Calculated properties

MgZrIn [P4/nmm]; PET-MAD-S 1.6 (machine-learned potential); mean atomic volume: 22.6 Å^3/atom
Li₂MgSnTe₄ [I4̄]; PBEsol; lowest zone-centre optic mode frequency (negative when imaginary): 35.67 1/cm
ZrCr₄Co [P4/mmm]; SevenNet-l3i5 (machine-learned potential); mean atomic volume: 13.5 Å^3/atom
CaAl2S4 [I422], -1.6% uniaxial strain along [100]; GW (G0W0 from r²SCAN); calculated minimum direct band gap: 5.624 eV [experimental value: CaAl2S4 (Fddd): optical gap 4.83 eV (at 13 K, by optical absorption, on a single crystal)]
Ca₄HfPtO₈ [P2/m], -3% (010) biaxial strain; HSE06; absorption edge at α = 10 μm⁻¹: 4.732 eV; power reflection coefficient at 589 nm: 12.18 %; refractive index at 589 nm: 2.072; Im(ñ) at 589 nm: 0.000; refractive index at 193 nm: 2.154; Im(ñ) at 193 nm: 0.796
CaGaPb [P6₃/mmc]; PBEsol; mean atomic volume: 25.9 Å^3/atom
NbMo [Pm3̄m]; HSE06; K0: 235 GPa
Cr₂MoNb₂N₅ [P1]; PET-OMat-S (machine-learned potential); K0: 229 GPa
W₂NiAl₃ [R3̄m]; OFR2; density of states N(E) averaged over approximately EF ± 0.2 eV: 0.424 states/eV per atom
Tl₃SbBr₆ [Fm3̄m]; revTPSS; electron effective mass: 0.18 m0
AuBi₃O₆ [P2/m]; PBEsol; heat of formation: -1.05 eV atom⁻¹
MoPt₂Se₅Te [Cm]; HSE06; calculated energy gap: 0.49 eV
TaWCN [P3m1]; r2SCAN; heat of formation: -0.39 eV atom⁻¹
Sr₄AuZn₃ [Pmm2], -2% (001) biaxial strain; PET-MAD-S 1.6 (machine-learned potential); mean atomic volume: 30.7 Å^3/atom
TaAu5 [P-62m]; revTPSS (remark: doubtful: it includes the strain energy of another functional's geometry); heat of formation: -0.03 eV atom⁻¹
Co₃AlCu₃ [Imm2]; PET-OMat-S (machine-learned potential); lowest zone-centre optic mode frequency (negative when imaginary): 72.76 1/cm